Calculated properties

## In2Al3N5 [R3m, rhombohedral], P = 10 GPa
DFT-PBEsol results
lowest optical-branch frequency at the BZ center (negative for an imaginary mode): 56.27 cm⁻¹

## MgYScIn [F-43m, cubic]
DFT-PBEsol results
enthalpy of formation: -0.35 eV atom⁻¹

## Zr2Rh2AsP [P-4m2, tetragonal]
hybrid DFT (HSE06) results
calculated band gap: 1.73 eV

## MgMn2Au3 [P4/mmm, tetragonal]
SevenNet-l3i5 (machine-learned potential) results
remark: not the ground state; doubtful: it relaxed to a cell whose proportions differ from the given one's by over 8%
bulk modulus B: 92 GPa

## SnGe3 [P3m1, trigonal]
r2SCAN-L results
cell volume per atom: 26.1 Å³/atom

## In5P3AsSb [Cm, monoclinic], (001) in-plane biaxial strain of +1.5%
GW (G0W0@HSE06) results
calculated band gap: 0.69 eV

## Cs3RbAu4 [Pm-3m, cubic]
r2SCAN-L results
hole effective mass (harmonic mean over directions): 0.628 m_e

## AgReO4 [I41/a]
LAK results
cell volume per atom: 14.4 Å³/atom
measured: volume 14.18 Å³/atom (297 K, diffraction)

## Zr3S2Se4 [R3, rhombohedral], uniaxial strain ε = +1% along [0001]
HSE06+D3 results
cell volume per atom: 25.3 Å³/atom

## KH4WNS4 [I-4]
evGW0@r2SCAN results
calculated minimum direct band gap: 4.233 eV

## Nb2ZnC [P6_3/mmc, hexagonal], +2% equibiaxial strain in (10-10), other strain components zero
DFT (r2SCAN) results
N(E) within ~0.2 eV of EF: 0.354 states/eV per atom
E(ε) − E(0): 13.24 meV/atom
⟨σ∥⟩ (tension positive): 7.026 GPa

## Cu3SbTe4 [I-42m, tetragonal]
AM05 results
enthalpy of formation: 0.14 eV atom⁻¹

## BaRu2Sb2 [I4/mmm, tetragonal]
PET-OMat-S (machine-learned potential) results
remark: without LO-TO splitting
highest-frequency Γ mode without LO–TO splitting: 230 cm⁻¹

## InBPAs [Pmm2]
DFT (r2SCAN) results
transverse sound velocity vt of the polycrystalline aggregate: 3.247 km/s
elastic Debye temperature θD: 402.3 K

## Mg2CdZnSe4 [P-4m2, tetragonal]
DFT (r2SCAN) results
remark: without LO-TO splitting
highest-frequency Γ mode without LO–TO splitting: 333 cm⁻¹

## MgSe [R3m]
DFT-PBEsol results
static εr: 7.3

## Mg4ZnO5 [Immm, orthorhombic], P = 2 GPa
PET-OMAD-S (machine-learned potential) results
cell volume per atom: 9.3 Å³/atom

## CdRh2In [Fm-3m, cubic]
DFT (LDA) results
N(E) within ~0.2 eV of EF: 0.349 states/eV per atom
average band velocity magnitude at EF: 6.148 10⁵ m/s

## AuPbSb [F-43m, cubic]
RPA@r2SCAN results
enthalpy of formation: 0.01 eV atom⁻¹

## Pb5SSe3Te [I4mm, tetragonal], -2.25% [001] uniaxial strain, lateral dimensions fixed
DFT-PBEsol results
lowest optical-branch frequency at the BZ center (negative for an imaginary mode): -35.46 cm⁻¹

## Hf2WPd [P4/mmm, tetragonal], uniaxial strain ε = +3% along [110]
BEEF-vdW results
cell volume per atom: 18.8 Å³/atom

## Ni2AlSi [Fm-3m, cubic]
hybrid DFT (HSE06) results
calculated band gap: 0.00 eV

## RuPt3 [Pm-3m, cubic]
hybrid DFT (HSE06) results
calculated band gap: 0.00 eV

## Ta2Li [P2_1/m, monoclinic], P = 10 GPa
DFT (r2SCAN) results
remark: without LO-TO splitting
highest-frequency Γ mode without LO–TO splitting: 483 cm⁻¹

## PtPd5As [P4/mmm]
hybrid DFT (HSE06) results
calculated band gap: 0.00 eV

## ZnSnO3 [C2/m, monoclinic]
mBEEF results
effective mass of electrons: 0.23 m_e

## Mg2Ge [P-62m, hexagonal]
DFT-PBEsol results
calculated band gap: 0.00 eV
measured: Mg2Ge (Fm-3m): band gap 0.55 eV (polycrystal, thermal gap, extrapolated to 0 K)

## Pd5SnSe2 [I4/mmm, tetragonal], (001) in-plane biaxial strain of +1.5%
HSE06+D3(BJ) results
calculated band gap: 0.00 eV

## CaZr2Co2 [I4/mmm, tetragonal]
hybrid DFT (HSE06) results
calculated band gap: 0.00 eV

## L12 PtPd3
DFT (LDA) results
N(E) within ~0.2 eV of EF: 1.862 states/eV per atom
average band velocity magnitude at EF: 2.924 10⁵ m/s

## MnAu4 [I4/m]
DFT-PBEsol results
lowest optical-branch frequency at the BZ center (negative for an imaginary mode): 68.91 cm⁻¹

## Na2PbCdCl6 [R3, rhombohedral], uniaxial strain ε = +1% along [1-100]
PBEsol+D3 results
calculated minimum direct band gap: 3.643 eV